Calculated properties

According to r²SCAN, CdInLa in P63/mmc, no. 194 has an average volume per atom of 28.0 Å^3/atom.

At the r2SCAN+U level, CrMn2O6 in P1, no. 1 (element: Li) shows an average Li intercalation voltage of 3.85 V and an interstitial lithium storage capacity of 51 mAh/g.

At the r2SCAN+U, with Eu²⁺ and U = 5 eV level, CuEuP in P63/mmc, no. 194 shows a bottom of the unoccupied 4f states (r2SCAN+U) of 8.8 eV and a position of the highest occupied 4f level (r2SCAN+U) of -1.3 eV.

According to r²SCAN, AgBS2 in I-42d, no. 122 has an enthalpy of formation of -0.33 eV per atom.

At the r²SCAN level, BrF6Na in R-3, no. 148 shows a shear elastic modulus of 9 GPa and a modulus of elasticity of 22 GPa.

According to r²SCAN, Li3P2Sn in P-3m1, no. 164 has a magnetic moment of 0.00 μB/atom.

According to r²SCAN, BO4ScV in Pnma, no. 62 has an enthalpy of formation of -2.96 eV per atom.

According to PBE+U, Fe3O4 in Imma, no. 74 has an average volume per atom of 11.1 Å^3/atom. Experiment gives Fe3O4 (Fd-3m) a volume of 10.57 Å³/atom (diffraction).

According to r²SCAN, PrMgCo4 in F-43m has an enthalpy of formation of 0.07 eV per atom.

At the r2SCAN linear response level, Ac2NiO4 in Immm, no. 71 shows a magnon band width W_mag (linear-response method) of 126 meV, a Curie-Weiss temperature from linear response of -386 K and a spin-wave velocity (linear response) of 54.3 km/s.

At the r²SCAN level, GdPdCu4 in F-43m shows a mass density of 9.86 g/cm³, a formation energy ΔEcp relative to the most competing phases of -22 meV atom⁻¹, a cohesive energy per atom of 4.27 eV per atom and a density of states at the Fermi level of 0.48 per eV per atom.

According to r²SCAN, ordered Hf0.5Zr0.5O2 in P21, no. 4 has a mass density of 8.20 g/cm³, a formation energy ΔEcp relative to the most competing phases of 19 meV atom⁻¹ and a cohesive energy per atom of 7.66 eV per atom.

According to r²SCAN, B6Mg2Y in Pmma, no. 51 has a mass density of 3.59 g/cm³, a cohesive energy per atom of 5.34 eV per atom and a density of states at the Fermi level of 0.11 per eV per atom.

According to HSE06, LiPrPtSn in Cmc21, no. 36 (remark: 4f levels left out) has a computed band gap of 0.00 eV.

According to r²SCAN, K2P2Pd in Cmcm, no. 63 (no spin) has a mass density of 3.03 g/cm³, a cohesive energy per atom of 2.94 eV per atom and a density of states at the Fermi level of 0.58 per eV per atom. When K2P2Pd (K2PdAs2 type, Cmcm) is measured, the density is 3.142 g/cm³ (X-ray).

According to r2SCAN+U, CuFe2Li3O6 in C2/m, no. 12 has an enthalpy of formation of -1.72 eV per atom.

According to HSE06, GeI2Sb in P-3m1, no. 164 has a computed band gap of 0.61 eV.

According to r2SCAN+U, Fe2O12Sr3W2 in P-4, no. 81 has an average volume per atom of 12.7 Å^3/atom.

According to PBE, BiOBr in C2/m has an enthalpy of formation of -1.06 eV per atom. Experimentally, BiOBr (P4/nmm) has a formation enthalpy of -297 kJ/mol.

At the r²SCAN level, O9Rb2Ti4 in P-1, no. 2 (no spin) shows an enthalpy of formation of -3.01 eV per atom.

According to r²SCAN, B3NbSc in Cmcm, no. 63 has a magnetic moment of 0.00 μB/atom.

At the r2SCAN+U level, CoMn2O5(OH) in Pmn21 shows a spin polarisation of the current along its most favourable direction of 0.0 %, a maximum altermagnetic spin splitting of 0.00 eV, a mean altermagnetic spin-splitting energy ⟨ΔE⟩ of 0.000 eV and an energy of the lowest non-altermagnetic order relative to the lowest altermagnetic order of -15.3 meV per magnetic atom.

According to r²SCAN, As4Cs2Ga2Ge in C2/c, no. 15 has an enthalpy of formation of -0.48 eV per atom.

At the r2SCAN+rVV10 level, HgO in Cmcm, no. 63 shows an enthalpy of formation of -0.40 eV per atom. As measured, HgO (montroydite, Pnma) has a formation enthalpy of -21.71 kcal/mol (red form).